DFT results

Compound, Space group, System, Theory, Remark, Result, measured
Hf4CrC2N3, I4mm, -, HSEsol, not the ground state; doubtful, mean atomic volume 11 Å³/atom, -
PtPdGe2Si2, R-3m, -, r²SCAN, -, mean atomic volume 17 Å³/atom, -
CdWN2, P63/mmc, on the lattice of ZnWN2, MACE-MPA-0 (machine-learned potential), doubtful: it relaxed to a cell whose proportions differ from the given one's by over 8%, c44 51.07 GPa; νH 0.412; polycrystalline P-wave velocity 6.880 km/s; polycrystalline shear wave velocity 2.655 km/s; Debye temperature from elastic constants 413.6 K, -
C6H4S4, P21/c, at 1.5 GPa, r2SCAN+D3(BJ), -, mean atomic volume 12 Å³/atom, "C6H4S4 (P21/c) at ambient pressure: volume 13.96 Å³/atom (150 K, diffraction)"
Cd3Sn2S2Te3, R3m, -, r²SCAN, -, mean atomic volume 27 Å³/atom, -
C6H4ClNO2, P-1, -, PET-OMat-S+D3(BJ) (machine-learned potential), -, mean atomic volume 11 Å³/atom, "volume 11.01 Å³/atom (90 K, diffraction)"
RuIrO4, Pmn21, +1.2% biaxial strain in the (001) plane, GGA-PBEsol, -, mean atomic volume 11 Å³/atom, -
LaCdPSe, R-3m, on the lattice of LaCdPS, r²SCAN, -, avg. NN distance rNN 2.760 Å; mean bond length between the Se site and its 4 nearest neighbours 2.919 Å, -
C5FeO5, C2/c, at 1 GPa, r2SCAN0, -, calculated band gap 5.8 eV, -
Ag3Ga2BiSe6, C2/m, -, r²SCAN, -, mean atomic volume 22 Å³/atom, -
Cd6LaSc, P4/mmm, -, r²SCAN, -, mean density of states in a window of roughly ±0.2 eV centred on EF 0.373 states/eV per atom, -
TaI3Br, C2/m, -, optB88-vdW, doubtful, hole conductivity effective mass (directional harmonic mean) 0.745 m0, -
ReW3S4Se4, Imm2, -, rVV10, -, formation energy per atom -0.6 eV per atom, -
CS14, R-3m, -, r2SCAN+D3(BJ)-ATM, -, mean atomic volume 26 Å³/atom, volume 25.30 Å³/atom (diffraction)
ZrPt2In, Pm-3m, -, GGA-PBEsol, -, calculated band gap 0.0 eV, -
HfCoPdIn, P4/nmm, -, PBEsol+DMFT, -, calculated band gap 0.0 eV, -
Pb2SeS, P4/mmm, +0.75% biaxial strain in the (001) plane, r²SCAN, -, E(ε) − E(0) 1.326 meV/atom; average of the two in-plane principal stresses (tension taken as positive) 1.033 GPa, -
MgWN2, P63/mmc, -, QSGW, -, calculated minimum direct energy gap 2.537 eV, -
LiAgBa2Te2F2, P-4m2, -, r²SCAN, -, electron effective mass m* 0.33 m0, -
Co2ClI5, Amm2, on the lattice of V2ClI5, r2SCAN+rVV10, -, avg. NN distance rNN 2.489 Å; average distance from the Co site to its first coordination shell 2.296 Å, -
Pb7SnS6Se2, C2/m, -, SOGGA, doubtful: it includes the strain energy of another functional's geometry, formation energy per atom -0.5 eV per atom, -
CAuClSe, Cmcm, "-1.5% biaxial strain in the (010) plane, other dimensions held", rVV10, doubtful, electron effective mass m* 0.98 m0, -
NaCdF3, Pm-3m, -, HSE, -, mean atomic volume 17 Å³/atom, -
Ti8N, P42/mnm, -, HSE, -, formation energy per atom -0.4 eV per atom, -